DFT results

the lanthanum indium germanide LaInGe (P6$_{3}$/mmc) was studied in GGA-PBE, where its D(E) averaged from about 0.2 eV below to about 0.2 eV above E$_{F}$ equals 0.357 states/eV per atom.

the Li-Pt-Ga compound Li$_{2}$PtGa (F-43m) was studied in GGA-PBEsol, where its calculated band gap equals 0.0 eV.

Within r2SCAN meta-GGA, the lanthanum yttrium copper oxide LaYCu$_{2}$O$_{4}$ (P2/m) is found to have a theoretical density of 5.212 g/cm³, a mean nearest-neighbour distance of 1.943 Å, an a of 6.061 Å, a b-axis length of 3.681 Å, a unit-cell edge length c of 6.401 Å and a β angle of the conventional unit cell of 110.8 degrees.

When unstrained Ti (P63/mmc) is measured, the volume is 17.66 Å³/atom (diffraction). Within MEAM (force field), α-Ti (P6$_{3}$/mmc) (-0.8% biaxial strain in the (0001) plane) is found to have a V/N of 17 Å3/atom.

Within GGA-PBE, ordered Si$_{0.5}$Sn$_{0.5}$ (P-6m2) (remark: doubtful: the gap is so narrow that the bands may be crossed or inverted) is found to have a calculated E$_{g}$^dir of 0.125 eV.

the cadmium chloride CdCl$_{2}$ (R-3m) was studied in PET-MAD-S 1.6+D3(BJ) (machine-learned potential) (remark: without LO-TO splitting), where its highest-frequency Γ mode without LO–TO splitting equals 235 cm^-1.

Within GGA-PBEsol, WMoGe$_{2}$Si$_{2}$ (P4/mmm) is found to have an E$_{f}$ of -0.3 eV per atom.

the niobium carbide NbC (P-6m2) was studied in vdW-DF-C09, where its D(E) averaged from about 0.2 eV below to about 0.2 eV above E$_{F}$ equals 0.813 states/eV per atom and its mean Fermi velocity ⟨v$_{F}$⟩ equals 3.705 10⁵ m/s.